Computed values

With PBEsol, we obtain for ScNi (space group Pm3̄m) a Voigt-Reuss-Hill Poisson ratio ν_VRH of 0.314, a longitudinal sound speed in the polycrystalline material of 5.755 km s⁻¹, a polycrystalline shear wave velocity of 2.998 km s⁻¹ and a θD^el of 402.8 K.
With optB88-vdW, we obtain for NiAs-type IrSn (biaxial ε∥ = +1.6%, (0001) plane) a density of states within about 0.2 eV of the Fermi energy of 0.576 states/eV per atom, a mean Fermi velocity ⟨vF⟩ of 5.687 10⁵ m/s, an elastic strain energy of 6.457 meV/atom and an average in-plane stress (σxx + σyy)/2 (tensile > 0) of 2.722 GPa.
With PET-OMAD-S (machine-learned potential), we obtain for Ta3HfC4 (space group I4/mmm) a single-crystal elastic constant C44 of 113.2 GPa, a Voigt-Reuss-Hill Poisson ratio ν_VRH of 0.267, a longitudinal sound speed in the polycrystalline material of 5.936 km s⁻¹, a polycrystalline shear wave velocity of 3.346 km s⁻¹ and a θD^el of 495.2 K.
With PBEsol, we obtain for InBN₂ (space group P4̄m2) a cell volume per atom of 9.9 A^3/atom.
Calculations on AlB2-type NbB2 (space group P6/mmm) (+1% uniaxial strain along [0001], other dimensions held) with WC yield a density of states within about 0.2 eV of the Fermi energy of 0.343 states/eV per atom, a mean Fermi velocity ⟨vF⟩ of 8.200 10⁵ m/s, an elastic strain energy of 1.289 meV/atom and a uniaxial stress (tension positive) of 4.606 GPa.
Calculations on hexagonal lanthanum oxide (biaxial ε∥ = -1.2%, (0001) plane) with PBEsol yield a length of lattice vector a of 3.858 Å, a unit cell dimension c of 6.129 Å, a mass per unit volume of 6.849 g cm⁻³, a mean NN distance of 2.400 Å, a minimum distance from O to its nearest neighbors of 2.328 Å and a maximum distance from O to its first-shell neighbors of 2.689 Å. Experimentally, unstrained La2O3 (P-3m1) has a = 3.935, c = 6.128 Å and a density of 6500 kg/m³.
Calculations on CdZnTe₂ (space group R3m) with PET-OMAD-S (machine-learned potential) yield an incompressibility of 42 GPa.
With PET-OMat-S+D3(BJ) (machine-learned potential), we obtain for NaCl-type barium sulfide (biaxial ε∥ = +1.6%, (001) plane) a cell volume per atom of 33.5 A^3/atom. Experiment gives unstrained BaS (Fm-3m) a volume of 32.58 Å³/atom (diffraction).
Calculations on NaCl-type strontium sulfide (4 GPa) with PBEsol yield a length of lattice vector a of 5.848 Å, a mass per unit volume of 3.975 g cm⁻³, a mean NN distance of 2.924 Å, a minimum distance from Sr to its nearest neighbors of 2.924 Å, a maximum distance from Sr to its first-shell neighbors of 2.924 Å and a change in cell volume of -6.306 %. Measurements on SrS (Fm-3m) at ambient pressure find a density of 3.643 g/cm³. Measurements on SrS (rock-salt, Fm-3m) at ambient pressure find a = 6 Å.
With GW (G0W0@PBE), we obtain for Na₃OCl (space group Pm3̄m) (+1.5% biaxial strain parallel to (001), zero out-of-plane strain) a theoretical band gap of 4.01 eV.
With PBE, we obtain for B₄AsN₃ (space group P4̄3m) a hole effective mass (harmonic mean over directions) of 0.395 m₀ and a mixing energy relative to BN and BAs in the F4̄3m structure of 665.7 meV/atom.
Calculations on AlBAs2 (space group P-4m2) (at 6 GPa) with PET-OMat-S (machine-learned potential) yield a directionally averaged lattice thermal conductivity κL at 300 K of 89.12 W/m·K, an in-plane (⊥ c) lattice thermal conductivity at 300 K of 94.86 W/m·K, a c-axis κ_lat at 300 K of 77.63 W/m·K and an isotopically pure lattice thermal conductivity κ_pure at 300 K, averaged over x, y and z of 90.15 W/m·K.